Computed values

crystal & symmetry & system & method & result & lab value \\
\hline
LiCeNF2 & Cmcm & - & r2SCAN+rVV10 & net moment 0.00 μB/atom & - \\
La3AsO4(AsO4)(N3) & P1 & - & r2SCAN+rVV10 & net moment 0.00 μB/atom & - \\
KSnSb & P63mc & - & G₀W₀@r2SCAN (with r2SCAN's spin-orbit coupling added) & computed least direct gap by G0W0 with spin-orbit coupling 0.90 eV; computed excess of the least direct gap over the band gap by G0W0 with spin-orbit coupling 0.05 eV & - \\
OsSbP & Pmn21 & temperature: 300 & Boltzmann equation in PET-MAD, on a structure that the potential relaxed and DFT didn't & mean lattice thermal conductivity at 300 K by the Boltzmann equation in a learned potential 28.97 W/(m K); lattice thermal conductivity in its best direction at 300 K by the Boltzmann equation in a learned potential 30.27 W/(m K); lattice thermal conductivity in its worst direction at 300 K by the Boltzmann equation in a learned potential 26.46 W/(m K); ratio of the best direction's lattice thermal conductivity to the worst's at 300 K by the Boltzmann equation in a learned potential 1.14; mean lattice thermal conductivity with one isotope of each element at 300 K by the Boltzmann equation in a learned potential 30.11 W/(m K); mean width of the phonons, as a share of their frequency, at 300 K by the Boltzmann equation in a learned potential 0.4 % & - \\
Sr2Pd & Pnma & - & r²SCAN & width of the hyperbolic range of photon energy 0.00 eV; chroma C* 13; lightness L* 76; redness a* 3; yellowness b* 13; least plasma energy over polarisations 2.02 eV & - \\
BaHf2S4 & P2/m & - & r2SCAN, from the optical spectrum & plasma energy of the free electrons 3.79 eV & - \\
KYNi3As3O & P4/nmm & - & r²SCAN & volume 18.0 Å³/atom & - \\
Ti3Te & Pm-3n & - & PBEsol & volume 16.9 Å³/atom & - \\
bismuth vanadate (BiVO4) & Pmn21 & - & r²SCAN & volume 14.8 Å³/atom & BiVO4 (Pbcn): volume 13.51 Å³/atom (diffraction) \\
V8Al3B6 & Cmmm & - & r²SCAN & shear modulus 145.4 GPa; Young's modulus 345 GPa & - \\
LiNi2FeO4 & I4/mmm & - & r2SCAN+U & energy of formation -1.58 eV/atom & - \\
Ba4HgSn6 & P-6m2 & - & r2SCAN+rVV10 & spin polarisation of the current, negative for the minority spin 0.0 %; ratio of the highest to the middle plasma frequency 3.0 & - \\
Sr2Ti2O5 & P4/mmm & - & r2SCAN, from the optical spectrum & plasma energy of the free electrons 3.29 eV & - \\
cubic perovskite barium zirconate & - & - & HSE06 & volume 14.7 Å³/atom & volume 14.73 Å³/atom (diffraction) \\
PdTl2 & Fm-3m & - & r²SCAN & density 11.62 g/cm³; energy above competing phases 32 meV/atom; cohesive energy 2.89 eV/atom; states at Fermi level 0.37 per eV per atom & - \\
MgNbPt & F-43m & wavelength: 633, thickness: 10 & PBE & least plasma energy over polarisations 4.02 eV; reflectance at 633 nm 66 %; plasmonic quality −ε1/ε2 at 633 nm 0.19; lightness L* 86; redness a* -8; yellowness b* 19 & - \\